PBEsol gives Zn4Se2STe in Pm, no. 6 (biaxially strained by +0.75% in the (010) plane) a maximum first-shell bond length around sulfur of 2.400 angstrom and an ε_⊥ (normal to the (010) plane) of -0.544 %. GFN1-xTB (tight binding) predicts that WMoSSe3 in P3m1, no. 156 (uniaxial [11-20] strain of -1%) has a CBM effective mass of 0.95 m₀. PBEsol predicts that Ir2GeSi in P4/mmm has a heat of formation of -0.28 eV/atom. MACE-MPA-0+D3(BJ) (machine-learned potential) predicts that alpha-quartz GeO2 has an atomic volume of 13.8 Å3/atom. As measured, it has a volume of 13.54 Å³/atom (298 K, diffraction). rev-vdW-DF2 gives WTiSe2Te2 in P-6m2, no. 187 (biaxially strained by +1.5% in the (0001) plane) (remark: doubtful: the average over energy may be far from the value at the Fermi level itself, and can even change the other way) a mean density of states in a window of roughly ±0.2 eV centred on E_F of 0.522 states/eV per atom. SevenNet-0 (machine-learned potential) predicts that sodium niobium oxide (Na3NbO8) in I-42m, no. 121 (remark: without LO-TO splitting) has a highest-frequency Γ mode without LO–TO splitting of 852 cm^-1. GFN1-xTB (tight binding) gives Ge5Si in Imm2 (+1.5% biaxial strain in the (001) plane, other dimensions held) (remark: doubtful: the gap is so narrow that the bands may be inverted) a hole conductivity effective mass (directional harmonic mean) of 0.035 m₀. PBE predicts that Sn2Ge3Pb3 in P3m1, no. 156 has an elastic stiffness constant C44 of 14.25 GPa, a ν_H of 0.309, a longitudinal wave velocity of the polycrystalline aggregate of 2.909 km s⁻¹, a S-wave velocity of the polycrystalline material of 1.529 km s⁻¹ and a Debye temperature (elastic) of 156.3 K. HSE06@PBE predicts that SnSiGe2 in I-42d, no. 122 (biaxially strained by -2% in the (001) plane) has a computed minimum direct band gap of 1.115 eV. PET-OMat-S (machine-learned potential) predicts that Zn7S6Se in Imm2, no. 44 has a heat of formation of -0.80 eV/atom. PET-OMAD-S (machine-learned potential) predicts that GaB4N3P2 in R3m, no. 160 has an atomic volume of 9.2 Å3/atom. PBEsol predicts that NbWGeSi3 in Amm2, no. 38 (biaxially strained by +1.2% in the (100) plane) has an atomic volume of 14.6 Å3/atom. PBE predicts that cadmium zinc oxide (CdZn3O4) in Cm, no. 8 (biaxially strained by +0.75% in the (001) plane) has an atomic volume of 13.6 Å3/atom. r2SCAN predicts that SnSi2CGe2 in P3m1, no. 156 (uniaxial [0001] strain of -2%) has an atomic volume of 19.3 Å3/atom. GFN1-xTB (tight binding) gives tantalum tungsten molybdenum selenide (TaWMo2Se8) in Pmm2, no. 25 (biaxially strained by +2% in the (010) plane) an atomic volume of 19.7 Å3/atom. PBE gives the Ti-Co-Hg compound TiCo2Hg in Fm-3m, no. 225 (lattice fixed to that of TiCo2Sn) a mean Fermi velocity ⟨v_F⟩ of 2.712 10⁵ m/s and a largest local magnetic moment (spin contribution) of 0.000 μB. PBEsol predicts that indium gallium antimonide (In3Ga2Sb5) in R3m, no. 160 (biaxially strained by -3% in the (0001) plane) has an ε_⊥ (normal to the (0001) plane) of 1.825 %. PBE predicts that SbInNi2O6 in R3, no. 146 (biaxially strained by +3% in the (0001) plane) has a computed minimum direct band gap of 0.227 eV. PBE gives hafnium cobalt germanide (HfCo6Ge6) in P6/mmm, no. 191 a mean density of states in a window of roughly ±0.4 eV centred on E_F of 0.676 states/eV per atom. MS2 gives Ge3Si3N8 in P-6 (+1.5% biaxial strain in the (0001) plane, other dimensions held) a computed minimum direct band gap of 2.961 eV. GFN1-xTB (tight binding) gives β-Si3N4 in P63/m, no. 176 (uniaxial [11-20] strain of +1.2%) an atomic volume of 11.4 Å3/atom. In experiments on unstrained Si3N4 (P63/m), the volume is 10.42 Å³/atom (diffraction). PBEsol gives Ba2Mn3As2O2 in I-4m2 (-3% uniaxial strain along [110], other dimensions held) (remark: doubtful) a DOS spin polarization near E_F of -41.02 %. LDA predicts that the Ca-Tl compound CaTl3 in Pm-3m, no. 221 has a mean density of states in a window of roughly ±0.2 eV centred on E_F of 0.613 states/eV per atom. PET-OMat-S (machine-learned potential) predicts that niobium phosphide (NbP) in I41md, no. 109 (biaxially strained by +1% in the (001) plane) has an atomic volume of 16.3 Å3/atom.